Calculated properties

TlSbSe2 [P21/m, #11] by hybrid DFT (HSE06) → calculated minimum direct energy gap 1.01 eV; vs experimental value: TlSbSe2 (monoclinic, P21): band gap = 0.82 eV (single crystal)
InOF [Fddd, #70] by hybrid DFT (HSE06) → calculated minimum direct energy gap 3.65 eV
cristobalite-type AlPO4 [I-4, #82] by DFT-PBE → calculated minimum direct energy gap 5.67 eV
LiMoO2 [R-3m] by r²SCAN+U+rVV10 → calculated minimum direct energy gap 3.49 eV
NaCl-type RbH by hybrid DFT (HSE06) → calculated minimum direct energy gap 3.91 eV, ρ 2.63 g cm⁻³, decomposition energy (negative if stable) -75 meV per atom; vs experimental value: optical gap = 4.91 eV (at an unstated temperature, by optical transmission), density = 2.6 g/cm³ (cubic, 298 K)
BPS3 [R3, #146] by r²SCANh → calculated minimum direct energy gap 3.90 eV, ρ 2.26 g cm⁻³
Na2Li5Cu2Cl11 [P-1, #2] by DFT (r2SCAN) → calculated minimum direct energy gap 1.34 eV
chalcopyrite BeSiAs2 by r²SCANh → calculated minimum direct energy gap 1.77 eV, ρ 4.12 g cm⁻³, decomposition energy (negative if stable) -124 meV per atom
Mn2TeSe [R3m] by hybrid DFT (HSE06) → calculated minimum direct energy gap 2.42 eV; vs experimental value: Mn2TeSe (alloy, P63mc): band gap = 2.7 eV (film, UV-visible optical transmission)
Rb2MgSe2 [Ibam, #72] by hybrid DFT (HSE06) → calculated minimum direct energy gap 3.51 eV
Cs2ReBr6 [Fm-3m, #225] by r²SCAN+rVV10 → calculated minimum direct energy gap 1.89 eV
ordered MoTe1.25Se0.75 [P3m1, #156] by hybrid DFT (HSE06) → calculated minimum direct energy gap 0.35 eV
La2LuAlO6 [R-3] by hybrid DFT (HSE06) → calculated minimum direct energy gap 6.21 eV
RaPa2O6 [P-3m1, #164] by DFT (r2SCAN) → calculated minimum direct energy gap 3.61 eV
ScWF6 [P4/m, #83] by DFT (r2SCAN) → calculated minimum direct energy gap 2.18 eV
FeVMoO7 [P-1, #2] by DFT (r2SCAN) → calculated minimum direct energy gap 2.00 eV